Calculated properties

## In₃Ga₃PSb₅ (Pmm2), -1.2% biaxial strain in the (001) plane
GGA-PBEsol results
density of electronic states g(E) within roughly 0.4 eV on either side of the Fermi level: 0.400 states/eV per atom
direction-averaged in-plane stress σip (positive for tension): -1.683 GPa

## InBi₄Se₇ (P3̄m1)
HISS+SOC results
remark: doubtful: the average over energy may be far from the value at the Fermi level itself, and can even change the other way
density of electronic states g(E) within roughly 0.4 eV on either side of the Fermi level: 0.269 states/eV per atom

## Ti₃Re₈Al (P3m1), on the lattice of Ti3Mn8Al
r²SCAN results
density of electronic states g(E) within roughly 0.4 eV on either side of the Fermi level: 0.623 states/eV per atom

## ScNi2Si3 (I4/mmm), +3% uniaxial strain along [100], other dimensions held
N12 results
density of electronic states g(E) within roughly 0.4 eV on either side of the Fermi level: 0.499 states/eV per atom
E_strained − E_unstrained: 9.108 meV atom⁻¹
uniaxial stress (tension positive): 7.112 GPa

## Au₈Sn₃ (C2/m)
HSE results
density of electronic states g(E) within roughly 0.4 eV on either side of the Fermi level: 0.273 states/eV per atom

## InZrN₂ (P4/mmm)
GGA-PBEsol results
density of electronic states g(E) within roughly 0.4 eV on either side of the Fermi level: 0.284 states/eV per atom

## Au₃InSb₂ (Cmcm), +2% uniaxial strain along [100]
N12 results
density of electronic states g(E) within roughly 0.4 eV on either side of the Fermi level: 0.374 states/eV per atom

## Hf₇AlC₂N₂ (Pmm2)
HSE results
density of electronic states g(E) within roughly 0.4 eV on either side of the Fermi level: 0.332 states/eV per atom

## Sr2FeWO6 (Fm-3m), spins ferromagnetic
r²SCAN results
density of electronic states g(E) within roughly 0.4 eV on either side of the Fermi level: 0.156 states/eV per atom
DOS spin polarization near EF: -89.31 %
maximum local spin moment: 3.716 Bohr magnetons
experiment: Sr2FeWO6 (P21/c): ordered moment = 3.86 μB (for Fe, 10 K, neutron powder diffraction)

## Pt₂CoRu₅Al₈ (I4/mmm), +1% biaxial strain in the (100) plane
vdW-DF2 results
density of electronic states g(E) within roughly 0.4 eV on either side of the Fermi level: 0.484 states/eV per atom

## TaNbCo4 (P63mc), no spin
DFT-LDA results
density of electronic states g(E) within roughly 0.4 eV on either side of the Fermi level: 1.458 states/eV per atom

## AmBi (R-3m)
PBEsol+SOC results
density of electronic states g(E) within roughly 0.4 eV on either side of the Fermi level: 2.071 states/eV per atom
maximum local spin moment: 6.056 Bohr magnetons
maximum absolute local orbital moment: 1.005 Bohr magnetons